Computed values

Crystal & Symmetry & Case & Theory & Bulk modulus [GPa] & experiment \\
\hline
Ti2AlC MAX phase & - & - & DFT-PBEsol & 146 & bulk modulus = 144 GPa (MAX phase) \\
KNa2Sb & Fm-3m & - & DFT-r2SCAN & 21 & - \\
rhombohedral CaZnTeS & R3m, no. 160 & - & DFT-r2SCAN & 43 & - \\
monoclinic Fe5Ni7 & C2/m, no. 12 & - & DFT-r2SCAN & 195 & - \\
orthorhombic Y3NiGa10 & Pmmm, no. 47 & - & DFT-r2SCAN & 89 & - \\
tetragonal MgGa & I41/a, no. 88 & - & DFT-r2SCAN & 57 & - \\
CdIn2GeSb4 & I-42m & - & r2SCAN+rVV10 & 47 & - \\
Sc3RuC4 & Immm & - & DFT-r2SCAN & 193 & - \\
CaCu9Ga4 & I4/mcm & - & DFT-r2SCAN & 117 & - \\
rhombohedral NbMo4 & R-3m, no. 166 & - & DFT-r2SCAN & 253 & - \\
rhombohedral Lu3ScO6 & R-3, no. 148 & - & DFT-r2SCAN & 168 & - \\
orthorhombic Hf3Co4Si4 & Immm, no. 71 & no spin & DFT-r2SCAN & 200 & - \\
tetragonal YZr4Ru5 & P4/mmm, no. 123 & - & DFT-r2SCAN & 171 & - \\
monoclinic Ca3YPt4 & Pm, no. 6 & - & DFT-r2SCAN & 78 & - \\
Tl2GeO3 & Cmc21 & - & DFT-r2SCAN & 19 & - \\
orthorhombic ZrFeIr & Imma, no. 74 & - & DFT-r2SCAN & 198 & - \\
monoclinic Sc6Bi5Te & C2/m, no. 12 & - & r2SCAN+rVV10 & 67 & - \\
Ba3Pt4Bi4 & Immm & - & r2SCAN+rVV10 & 69 & - \\
hexagonal Ca3La3(BO3)5 & P63mc, no. 186 & - & DFT-r2SCAN & 121 & - \\
BaCuInF7 & P21/c & - & r2SCAN+U & 53 & - \\
tetragonal Ta5W4 & I4/mmm, no. 139 & - & DFT-r2SCAN & 245 & - \\
tetragonal RaMnPF & P4/nmm, no. 129 & - & DFT-r2SCAN & 54 & - \\
MgFe6Ge6 & P6/mmm & - & DFT-r2SCAN & 127 & - \\
hexagonal LaPtIn & P-62m, no. 189 & - & DFT-r2SCAN & 94 & - \\
Sr2Bi2O5 & P21/m & - & DFT-r2SCAN & 50 & - \\
orthorhombic LiSr3In & Cmcm, no. 63 & - & r2SCAN+rVV10 & 20 & - \\
pyrophanite (manganese metatitanate) & - & - & DFT-r2SCAN & 178 & bulk modulus = 170 GPa \\
tetragonal K2SrP4O12 & I-4, no. 82 & - & DFT-r2SCAN & 29 & - \\
tetragonal La2InGe2 & P4/mbm, no. 127 & - & r2SCAN+rVV10 & 64 & - \\
orthorhombic GaVO4 (gallium orthovanadate) & Cmcm, no. 63 & - & DFT-r2SCAN & 112 & - \\
La5Ni6 & Cmmm & - & DFT-r2SCAN & 58 & - \\
Ca2TeS & R3m & - & r2SCAN+rVV10 & 33 & - \\